Mn$_2$CoGa [F$\bar{4}$3m], +2.4% (111) biaxial strain | MS-PBEl | net magnetization: 2.0 μB/atom [measured: unstrained Mn2CoGa (F-43m): saturation moment per atom = 0.5125 μB (polycrystal, 5 K, SQUID VSM magnetisation)]
TaRuFeZn [F$\bar{4}$3m] | LAK | net magnetization: 0.4 μB/atom
YVOSe$_2$ [C2/m], at 10 gigapascals | r2SCAN meta-GGA | net magnetization: 0.4 μB/atom
NiGe$_2$ [Fm$\bar{3}$m], in the NiSi$_2$ lattice | WC | net magnetization: 0.0 μB/atom
Mn$_4$Pt$_4$BiSb$_3$ [P$\bar{4}$3m] | r2SCAN meta-GGA | net magnetization: 1.4 μB/atom
PbCrF$_6$ [R$\bar{3}$m] | SOGGA11 (remark: doubtful: it relaxed to a cell whose proportions differ from the given one's by over 8%) | net magnetization: 0.2 μB/atom
MnCo [Pm$\bar{3}$m] | r2SCAN meta-GGA | net magnetization: 2.0 μB/atom
AlCo$_3$Ge$_2$ [P6/mmm] | PBEsol+SOC | net magnetization: 0.0 μB/atom
Hf$_2$TaMoS$_4$Se$_4$ [C2/m] | vdW-DF (remark: not the ground state) | net magnetization: 0.2 μB/atom
Ni$_2$CuGa [I$\bar{4}$m2], in the Ni$_2$CuAl lattice | DFT-LDA | net magnetization: 0.0 μB/atom
ScCo2Pb [Fm-3m] | r2SCAN meta-GGA | net magnetization: 0.4 μB/atom
Ca2Co3Au [R-3m], -2% biaxial strain in the (10-10) plane | HISS (remark: doubtful: this method may have relaxed the cell to another structure than the given one) | net magnetization: 0.8 μB/atom
V$_2$CoC [R3m] | PBEsol+SOC | net magnetization: 0.1 μB/atom
Fe$_6$Co$_2$NiSi$_3$ [Imm2] | optB88-vdW | net magnetization: 1.2 μB/atom
RuNiPt2 [Fm-3m] | DFT (PBEsol) | net magnetization: 0.4 μB/atom
NiNbVO$_6$ [P1] | HSE06 hybrid DFT | net magnetization: 0.2 μB/atom
L12-ordered Fe$_3$Pt, +1.5% (111) biaxial strain | HSE06 hybrid DFT | net magnetization: 2.4 μB/atom [measured: unstrained Fe3Pt (Cu3Au type, Pm-3m): saturation moment per atom = 2.24 μB (0 K, ordered state)]
Ir$_2$Cu$_2$Ni [C2/m] | DFT (PBEsol) (remark: doubtful: it relaxed to a cell whose proportions differ from the given one's by over 8%) | net magnetization: 0.0 μB/atom
Gd3ScO [Pm-3m], +2.4% biaxial strain in the (001) plane | HISS (remark: not the ground state) | net magnetization: 5.0 μB/atom
Mg$_3$Mn$_3$Se$_4$Te$_2$ [P3m1] | HISS (remark: not the ground state) | net magnetization: 1.2 μB/atom
CrIn$_2$SbO$_8$ [Cmmm], in the MoIn$_2$SbO$_8$ lattice | r2SCAN meta-GGA | net magnetization: 0.1 μB/atom
RhAu [Fddd] | optB86b-vdW | net magnetization: 0.4 μB/atom
MnWV$_4$ [F$\bar{4}$3m] | LDA+SOC | net magnetization: 0.3 μB/atom
Co$_9$Al$_2$Ga [Immm] | DFT (PBEsol) | net magnetization: 1.0 μB/atom